PdFe3 (Fm-3m, no. 225); PET-OMat-S (machine-learned potential); V/N 12.9 Å³/atom [experiment: PdFe3 (Pm-3m): volume 13.91 Å³/atom (diffraction)]
tellurium (Pm-3m, no. 221), -3% uniaxial strain along [110]; PET-OMat-S (machine-learned potential); V/N 32.6 Å³/atom [experiment: unstrained Te (P3221): volume 33.77 Å³/atom (diffraction)]